First-principles data

Calculations on Fe3PtB2 in Fmm2, #42 with TPSS yield a net spin moment of 1.2 Bohr magnetons per atom.
With PBEsol, we obtain for Li3FeN2 in Ibam, #72 (under uniaxial strain of +1% in the [010] direction, other dimensions fixed) a net spin moment of 0.1 Bohr magnetons per atom.
With rev-vdW-DF2, we obtain for CrMnP2S6 in C2, #5 (+1.5% (001) biaxial strain) a net spin moment of 0.7 Bohr magnetons per atom.
With PBE+D3(BJ), we obtain for Mo3ReS5Se3 in P3m1, #156 (-1.6% (0001) biaxial strain) a net spin moment of 0.0 Bohr magnetons per atom.
Calculations on Sb2Sr2CdFe2O8 in I4/mmm, #139 with r²SCAN+rVV10 yield a net spin moment of 0.5 Bohr magnetons per atom.
Calculations on BaLa2MnO5 in I4/mcm, #140 with r²SCAN yield a net spin moment of 0.0 Bohr magnetons per atom.
With r²SCAN, we obtain for LiMn3Fe4O12 in Im-3, #204 a net spin moment of 1.5 Bohr magnetons per atom.
With LDA, we obtain for MoFeCo3Cu3 in P-4m2, #115 a net spin moment of 0.5 Bohr magnetons per atom.
With r²SCAN, we obtain for Zn2V3FeO8 in C2/m, #12 a net spin moment of 0.2 Bohr magnetons per atom.
Calculations on CoGe in Pm-3m, #221 with WC yield a net spin moment of 0.3 Bohr magnetons per atom.
With LDA, we obtain for L11 NiCu ((0001)-plane biaxial strain: +2%, cell clamped out of plane) (remark: doubtful) a net spin moment of 0.0 Bohr magnetons per atom.
Calculations on VBrCl in Cm, #8 (at 2 GPa) with PBE+D3(BJ) yield a net spin moment of 0.0 Bohr magnetons per atom.
With SCAN, we obtain for PdCrO2 in C2/m, #12 a net spin moment of 0.0 Bohr magnetons per atom.
With WC, we obtain for HfTi2VO8 in P2, #3 a net spin moment of 0.1 Bohr magnetons per atom.
With LDA, we obtain for CoPtCu in P3m1, #156 a net spin moment of 0.6 Bohr magnetons per atom.
Calculations on CdMn4S5 in R-3m, #166 (+0.75% (0001) biaxial strain) with PW91 yield a net spin moment of 1.8 Bohr magnetons per atom.
Calculations on Mn4SeTe3 in P4mm (on the lattice of Fe4SeTe3) with LAK yield a net spin moment of 1.2 Bohr magnetons per atom.
With PBE, we obtain for NiFe2Co in I4/mmm a net spin moment of 1.8 Bohr magnetons per atom.
Calculations on MnFeAl2 in P4/mmm with optB86b-vdW yield a net spin moment of 0.6 Bohr magnetons per atom. Experimentally, MnFeAl2 (alloy, Pm-3m) has a saturation moment per atom of 0.44 μB (2 K, SQUID).
Calculations on VSeTe in P-3m1 with PBE yield a net spin moment of 0.3 Bohr magnetons per atom.
Calculations on Fe2OTe in R-3m, #166 with PBE (remark: not the ground state) yield a net spin moment of 1.5 Bohr magnetons per atom.
With LDA, we obtain for MnFePdNi9 in Amm2 a net spin moment of 0.9 Bohr magnetons per atom.
With PBEsol, we obtain for Mn3ZnN in Pm-3m, #221 (-1% (001) biaxial strain) a net spin moment of 0.8 Bohr magnetons per atom.
Calculations on MnAsTe3 in C2/m, #12 with vdW-DF-C09 yield a net spin moment of 0.0 Bohr magnetons per atom.
With rSCAN, we obtain for a sheet of Ge2WCrTe6 (+4.8% biaxial strain in its plane) a net spin moment of 0.6 Bohr magnetons per atom.
Calculations on Cu2SiO4 in I4_1/amd, #141 (+1.6% (001) biaxial strain) with LDA yield a net spin moment of 0.0 Bohr magnetons per atom.
With LAK, we obtain for Co2AlO4 in Imma, #74 (remark: not the ground state) a net spin moment of 1.0 Bohr magnetons per atom.
With PBEsol, we obtain for CdFeOS in R3m, #160 (under uniaxial strain of -1% in the [0001] direction) a net spin moment of 0.9 Bohr magnetons per atom.
Calculations on CoV2RuO6 in R3 (+2% biaxial strain in the (0001) plane) with r²SCAN (remark: doubtful: the run may have ended in a false, metastable or unconverged electronic or spin state) yield a net spin moment of 0.3 Bohr magnetons per atom.
Calculations on Bh CoPt (at 4 GPa) with LDA yield a net spin moment of 1.1 Bohr magnetons per atom. Experimentally, CoPt (tetragonal, P4/mmm) at ambient pressure has a saturation moment per atom of 1.18 μB (low temperature).
Calculations on Pb2FeCoO6 in Fm-3m, #225 with PBEsol yield a net spin moment of 0.5 Bohr magnetons per atom.
Calculations on Sr2TiFeO6 in Fm-3m, #225 with AM05 (remark: doubtful) yield a net spin moment of 0.2 Bohr magnetons per atom.